## tetragonal ordered InP$_{0.2}$As$_{0.8}$ (space group I-4, #82)
GFN1-xTB (tight binding) results
remark: without LO-TO splitting
ω$_{max}$(Γ): 326 cm-1

## orthorhombic ordered PtGe$_{0.5}$Si$_{0.5}$ (space group Pmn2$_{1}$, #31)
SevenNet-l3i5 (machine-learned potential) results
remark: without LO-TO splitting
ω$_{max}$(Γ): 363 cm-1

## Ge5SiN8 (space group I-4)
PBEsol results
remark: without LO-TO splitting
ω$_{max}$(Γ): 865 cm-1

## cubic InB$_{3}$Sb$_{4}$ (space group P-43m, #215)
r2SCAN+D4 results
remark: without LO-TO splitting
ω$_{max}$(Γ): 523 cm-1

## orthorhombic silicon(IV) sulfide
PBE+D3(BJ) results
remark: without LO-TO splitting
ω$_{max}$(Γ): 612 cm-1
measured: highest zone-centre phonon = 630 cm⁻¹ (bulk chain structure of edge-sharing tetrahedra, Raman)

## hexagonal ordered Si$_{0.5}$Ge$_{0.5}$ (space group P-6m2, #187), -1.5% isotropic strain within the (10-10) plane
MACE-MPA-0 (machine-learned potential) results
remark: without LO-TO splitting
ω$_{max}$(Γ): 413 cm-1
measured: Si0.5Ge0.5 (diamond-type random alloy, Fd-3m): highest zone-centre phonon = 490 cm⁻¹ (film, 300 K, Raman scattering)

## GeSi5 (space group I-4m2), at 2 GPa
Tersoff (force field) results
remark: without LO-TO splitting
ω$_{max}$(Γ): 540 cm-1

## tetragonal perovskite lead(II) titanate, -1.5% biaxial strain in (110), no Poisson relaxation
PBEsol results
remark: without LO-TO splitting
ω$_{max}$(Γ): 633 cm-1
measured: unstrained PbTiO3 (tetragonal perovskite, P4mm): highest zone-centre phonon = 626.8 cm⁻¹ (ceramic, 300 K, unpolarised Raman)

## zinc-blende GeC (space group F-43m), +3.6% uniaxial strain along [111]
PBE results
remark: without LO-TO splitting
ω$_{max}$(Γ): 640 cm-1

## trigonal ordered In$_{0.5}$Ga$_{0.5}$As (space group P3m1, #156), +1.6% biaxial strain in (0001), no Poisson relaxation
MACE-MPA-0 (machine-learned potential) results
remark: without LO-TO splitting
ω$_{max}$(Γ): 228 cm-1

## tetragonal K$_{2}$PbSnBr$_{6}$ (potassium lead tin bromide) (space group P4/mmm, #123)
PET-OMat-S (machine-learned potential) results
remark: without LO-TO splitting
ω$_{max}$(Γ): 153 cm-1

## LaTiFe4Si4 (space group C2/m)
SevenNet-0 (machine-learned potential) results
remark: without LO-TO splitting
ω$_{max}$(Γ): 448 cm-1

## SrBaHf2O6 (space group P4/mmm), -0.8% biaxial strain in the (110) plane
CHGNet 0.3.0 (machine-learned potential) results
remark: without LO-TO splitting
ω$_{max}$(Γ): 702 cm-1

## cubic strontium metaplumbate (SrPbO$_{3}$) (space group Pm-3m, #221)
SevenNet-0 (machine-learned potential) results
remark: without LO-TO splitting
ω$_{max}$(Γ): 569 cm-1

## tetragonal Au$_{4}$Al$_{5}$Zn$_{3}$ intermetallic (space group P-42m, #111)
PET-OMat-S (machine-learned potential) results
remark: without LO-TO splitting
ω$_{max}$(Γ): 287 cm-1

## rhombohedral LiSbNF (space group R3m, #160)
PBE+D3(BJ) results
remark: without LO-TO splitting
ω$_{max}$(Γ): 544 cm-1

## rock-salt titanium(III) nitride (space group Fm-3m, #225), -1.5% isotropic strain within the (110) plane
MEAM (force field) results
remark: without LO-TO splitting
ω$_{max}$(Γ): 592 cm-1

## InAlO3 (space group R3c), +2.25% biaxial strain in the (0001) plane
SevenNet-0 (machine-learned potential) results
remark: without LO-TO splitting
ω$_{max}$(Γ): 624 cm-1

## monoclinic CdSbS$_{2}$Br (space group C2/m, #12), under uniaxial strain of +3% in the [100] direction
r2SCAN results
remark: without LO-TO splitting
ω$_{max}$(Γ): 329 cm-1

## rhombohedral CaMgPI (space group R3m, #160)
MACE-MPA-0+D3(BJ) (machine-learned potential) results
remark: without LO-TO splitting
ω$_{max}$(Γ): 290 cm-1

## trigonal Ga$_{3}$P$_{2}$As (space group P3m1, #156)
PBEsol results
remark: without LO-TO splitting
ω$_{max}$(Γ): 366 cm-1

## niobium(IV) selenide (NbSe$_{2}$), two-dimensional (2D) nanosheet, isotropic in-plane strain of +2%
GFN1-xTB (tight binding) results
remark: without LO-TO splitting
ω$_{max}$(Γ): 247 cm-1

## Zn5SSe3Te (space group Imm2)
PET-OMAD-S (machine-learned potential) results
remark: without LO-TO splitting
ω$_{max}$(Γ): 289 cm-1

## tetragonal CaCdF$_{4}$ (calcium cadmium fluoride) (space group P4/mmm, #123)
PET-OMAD-S+D3(BJ) (machine-learned potential) results
remark: without LO-TO splitting
ω$_{max}$(Γ): 393 cm-1